Pt3Mg [Pm-3m] / PBEsol / resistivity at 300 K: 11.8 μΩ cm
intermetallic MoCo<sub>2</sub> [Cmcm], at 5 GPa / LDA / calculated band gap: 0.00 eV
Cr3Si-type PtV<sub>3</sub>, +2.4% biaxial strain in the (001) plane / MS-PBEl / volume: 14.1 Å³/atom [experimental value: unstrained PtV3 (Pm-3n): volume = 13.89 Å³/atom (diffraction)]
ZrMnCoGe (zirconium manganese cobalt germanide) [F-43m] / GAM (remark: without LO-TO splitting) / highest zone-center phonon: 270 cm-1